Computed values

| formula | space group | case | experiment | theory | result |
|---|---|---|---|---|---|
| Ta4SiAs3 | Pmm2, #25 | - | - | r2SCAN+rVV10 | theoretical density 11.87 g/cc; decomposition energy ΔEd (compound minus competing phases) 115 meV/atom; cohesive energy per atom 6.42 eV per atom; density of states at the Fermi level 0.41 per eV per atom |
| Ti8CN4 | P-4m2 | - | - | DFT-r2SCAN | theoretical density 4.93 g/cc; decomposition energy ΔEd (compound minus competing phases) 55 meV/atom; cohesive energy per atom 6.38 eV per atom; density of states at the Fermi level 0.56 per eV per atom |
| HfTeSe | P2/m, #10 | temperature: 300, bands: hse06 | - | Boltzmann transport with scattering in proportion to the density of states (r2SCAN's bands fitted to HSE06's, with spin-orbit coupling) | undoped Seebeck coefficient at room temperature (scattering rate proportional to the DOS) 71 uV/K |
| WSe2 | P-6m2, #187 | - | WSe2 (P63/mmc): refractive index 4.5 (at 589 nm, only one index listed); WSe2 (layered, uniaxial, P63/mmc): size of the birefringence 1.34 (at 1550 nm, optically negative, spectroscopic ellipsometry) | r2SCAN with independent particles and HSE06's gap, at long wavelengths | IPA birefringence Δn(0) in the static limit 0.638; static refractive index in the independent-particle approximation 3.32 |
| scheelite-type PbWO4 | I41/a | - | optical gap 3.8 eV (Urbach fit of room-temperature absorption edge), optical gap 4.2 eV (room-temperature reflectance maximum), density 8.411 g/cm³ (stolzite, 298 K) | r2SCANh | calculated direct gap Eg^dir 4.51 eV; calculated band gap in the presence of spin-orbit coupling 4.13 eV; theoretical density 8.40 g/cc; decomposition energy ΔEd (compound minus competing phases) -65 meV/atom |
| GeSi7C8 | P63mc | (11-20) surface | - | DFT-r2SCAN | surface energy γ 2.96 J/m2 |
| Mg3Te2Se | Imm2, #44 | - | - | r2SCAN+rVV10 | cell volume per atom 30.7 Å3/atom |
| Bi3S4Cl | P21/m, #11 | start: r²SCAN | - | G0W0@r2SCAN | lowest direct r2SCAN+G0W0 bandgap 2.27 eV; energy difference between the lowest direct and fundamental quasiparticle gaps (G₀W₀, r²SCAN starting point) 0.00 eV |
| cubic SrNbO3 | - | - | - | DFT-r2SCAN | formation energy from the elements -3.09 eV per atom |
| (11-24) KNaZn2As2 surface | P-3m1, #164 | - | - | r2SCAN+rVV10 | surface energy γ 0.65 J/m2 |
| ZrW2N4 | Pbcn, #60 | - | - | DFT-r2SCAN | K0 277 GPa |
| Sr2CaHgHf2ZrTiO12 | P1, #1 | temperature: 300 | - | Boltzmann equation in PET-MAD, on a structure that the potential relaxed and DFT didn't | average lattice thermal conductivity at room temperature from the Boltzmann transport equation with a machine-learned potential 1.69 W/m-K; lattice thermal conductivity along the most conductive direction at room temperature from the Boltzmann transport equation with a machine-learned potential 1.78 W/m-K; Boltzmann-transport lattice thermal conductivity κl along the poorest-conducting direction at room temperature from a machine-learned force field 1.58 W/m-K; anisotropy factor κ_lat(max)/κ_lat(min) at room temperature from the BTE with MLIP force constants 1.12; average isotopically pure lattice thermal conductivity at room temperature (BTE, machine-learning potential) 1.70 W/m-K; mean relative phonon linewidth at room temperature (BTE, machine-learning potential) 4.38 % |
| chalcopyrite AgAlS2 | - | - | - | Meep, on r2SCAN with the gap of HSE06 | wire-grid polarizer extinction ratio at 193 nm 36.6 dB; transmittance of the wire-grid polariser at a wavelength of 193 nm 22 % |
| rock-salt ZrC | Fm-3m, #225 | spin-orbit: if heavy | - | DFT-r2SCAN | r2SCAN electron-phonon resistivity at room temperature in the lowest-resistivity direction, including any SOC correction 18.22 micro-ohm cm; r2SCAN electrical resistivity anisotropy ratio (max/min, including any SOC correction) 1.00; phonon-limited resistivity at 77 K from the Ziman formula (r2SCAN, including any spin-orbit correction) 0.92 micro-ohm cm; relative increase in electron-phonon resistivity with temperature at room temperature in r²SCAN (spin-orbit correction included, if any) 0.504 % per K; r2SCAN Drude scattering time τ of electrons at room temperature, including any SOC correction 25.9 fs; Drude plasma frequency from r2SCAN, SOC-corrected where applicable 3.22 eV |
| (0001) ordered Hf0.5Zr0.5 surface | P-6m2, #187 | - | - | DFT-r2SCAN | surface energy γ 1.87 J/m2 |
| Y2InBi3 | P-3m1 | - | - | DFT-r2SCAN | calculated band gap 0.00 eV |